Calculated properties

We ran r2SCAN on La4Al3I6 (P-31m, trigonal) and found that its mean atomic volume is 39.1 Å^3/atom. When LiAlW4Si7N16 (R-3m, rhombohedral) is calculated with r2SCAN, the mean atomic volume is 10.5 Å^3/atom. When ZnBe4Te5 (I-4) is calculated with r²SCAN+rVV10, the mean atomic volume is 23.4 Å^3/atom. We ran r2SCAN on In7SnO12 (R-3) and found that its mean atomic volume is 12.9 Å^3/atom. We ran rev-vdW-DF2 on hafnium(II) chloride (P6_3/mmc, hexagonal) and found that its mean atomic volume is 20.7 Å^3/atom. When Al3SiP2ON7 (Pm, monoclinic) is calculated with r2SCAN, the mean atomic volume is 10.8 Å^3/atom. When lithium orthothiophosphate (I-42m, tetragonal) is calculated with r2SCAN, the mean atomic volume is 19.5 Å^3/atom. When Zr10Sn3Te3 (P-62m, hexagonal) (non-spin-polarized) is calculated with r²SCAN+rVV10, the mean atomic volume is 22.5 Å^3/atom. We ran r2SCAN on LuGaAl (P-6m2, hexagonal) (non-spin-polarized) and found that its mean atomic volume is 19.0 Å^3/atom. We ran r2SCAN on Er2Ni2Si3 (Cmcm, orthorhombic) and found that its mean atomic volume is 16.0 Å^3/atom. When chalcopyrite copper aluminum sulfide is calculated with r2SCAN, the mean atomic volume is 18.4 Å^3/atom. As measured, it has a volume of 18.57 Å³/atom (diffraction). We ran r2SCAN on Al2C (R-3m, rhombohedral) and found that its mean atomic volume is 12.3 Å^3/atom. We ran r2SCAN on MgAlSiBAs4 (I-4, tetragonal) and found that its mean atomic volume is 20.4 Å^3/atom. When Li3BC2 (P-3m1, trigonal) is calculated with vdW-DF-cx, the mean atomic volume is 9.6 Å^3/atom. When antiperovskite Ba3SnO (Pm-3m, cubic) is calculated with r²SCAN+rVV10, the mean atomic volume is 32.2 Å^3/atom. Experiment gives it a volume of 32.34 Å³/atom (diffraction). We ran r2SCAN on MnTi2O4 (Pnnm) and found that its mean atomic volume is 11.2 Å^3/atom. When Y3CN (P3m1, trigonal) is calculated with r2SCAN, the mean atomic volume is 19.7 Å^3/atom. When RbKTe2 (P-62m, hexagonal) is calculated with r²SCAN+rVV10, the mean atomic volume is 44.4 Å^3/atom. When barium digermanate (Cmce, orthorhombic) is calculated with r2SCAN, the mean atomic volume is 12.3 Å^3/atom. When CaScHf4Pt4Cu2Sn5Sb (P3m1) is calculated with r2SCAN, the mean atomic volume is 21.3 Å^3/atom. When YbRuSi3 (I4mm, tetragonal) is calculated with r2SCAN, the mean atomic volume is 16.8 Å^3/atom. When NiAs-type BeTe (P63/mmc) is calculated with r2SCAN, the mean atomic volume is 19.4 Å^3/atom. We ran r2SCAN on Mg7In4 (P-6m2) and found that its mean atomic volume is 23.4 Å^3/atom. When monoclinic copper oxoselenite is calculated with r²SCAN+U, the mean atomic volume is 12.6 Å^3/atom. We ran r2SCAN on AlTa3O6 (P63/mcm) and found that its mean atomic volume is 10.9 Å^3/atom. We ran r2SCAN on PtGe4 (Ccce, orthorhombic) and found that its mean atomic volume is 17.8 Å^3/atom. When Cs4KNiO4 (P2_1/c, monoclinic) is calculated with r²SCAN+U, the mean atomic volume is 27.9 Å^3/atom. We ran r2SCAN on Os2GeSi2 (Pbcn, orthorhombic) and found that its mean atomic volume is 14.5 Å^3/atom. We ran r2SCAN on V6CoAl (Pm-3, cubic) and found that its mean atomic volume is 12.9 Å^3/atom. When FeRuSi4 (Cmce, orthorhombic) is calculated with r2SCAN, the mean atomic volume is 13.1 Å^3/atom. We ran r2SCAN on PdBe2 (R-3m, rhombohedral) and found that its mean atomic volume is 10.0 Å^3/atom. We ran r²SCAN+U on GdTiTaO6 (Pna21) and found that its mean atomic volume is 11.9 Å^3/atom.